Volume: calculated and measured

UC10O2N2H10Cl4 (P-1). In the lab it is 13.16 Å³/atom (298 K, diffraction). Calculations give 12.55 Å³/atom with r²SCAN+rVV10.

Pb2Al2Si2O9 (Pbcn). Experiment gives 11.97 Å³/atom (diffraction). Calculations give 12.04 Å³/atom with r²SCAN.

PrNb3O9 (P21/c). Measurements give 12.84 Å³/atom (293 K, diffraction). Calculations give 13.02 Å³/atom with r²SCAN.

Er2AlSi2 (Immm). Experiment gives 19.56 Å³/atom (diffraction). Calculations give 19.88 Å³/atom with GGA-PBE and 19.64 Å³/atom with r²SCAN.

C6H18N2O6S2Zn (C2/c). In the lab it is 9.85 Å³/atom (296 K, diffraction). Calculations give 9.32 Å³/atom with r²SCAN+rVV10.

C7H10I2N2OSe (P-1). Measurements give 13.38 Å³/atom (150 K, diffraction). Calculations give 13.12 Å³/atom with r²SCAN+rVV10.

AgNb3O8 (Ibam). In the lab it is 11.16 Å³/atom (diffraction). Calculations give 11.25 Å³/atom with r²SCAN.

delta-MoN (P63mc). Experiment gives 10.01 Å³/atom (diffraction). Calculations give 9.703 Å³/atom with DFT-LDA, 9.827 Å³/atom with HSE, 10.04 Å³/atom with r²SCAN, 10.13 Å³/atom with GGA-PBE and 9.83 Å³/atom with PBE0.

B3S3Br3 (P21/c). Experiment gives 26.09 Å³/atom (diffraction). Calculations give 24.58 Å³/atom with r²SCAN+rVV10.

Nd(ClO4)3 (P63/m). Experiment gives 13.78 Å³/atom (diffraction). Calculations give 13.79 Å³/atom with r²SCAN.

Co3Se4 (C2/m). In the lab it is 16.29 Å³/atom (diffraction) and 16.40 Å³/atom (diffraction). Calculations give 15.29 Å³/atom with GGA-PBEsol, 17.57 Å³/atom with HSE, 16.88 Å³/atom with r²SCAN, 15.89 Å³/atom with rev-vdW-DF2 and 14.86 Å³/atom with DFT-LDA.

Na2B12H12 (P21/c). Experiment gives 10.06 Å³/atom (293 K, diffraction). Calculations give 9.83 Å³/atom with r²SCAN.